Simulation summary

Formula, Symmetry, experiment, Theory, Result
Li2AgAl, F-43m, -, LDA (VWN), calculated band gap 0.00 eV
orthorhombic intermetallic W₂CoNi, #47, -, SevenNet-0 (machine-learned potential), bulk modulus 254 GPa
rock-salt lanthanum monotelluride, -, "formation enthalpy = -279.2 kJ/mol (298 K, Knudsen effusion mass spectrometry)", r²SCAN, formation energy -1.84 eV per atom
rock-salt rubidium iodide, #225, volume = 49.21 Å³/atom (diffraction), PET-OMAD-S (machine-learned potential), volume 48.5 Å³ per atom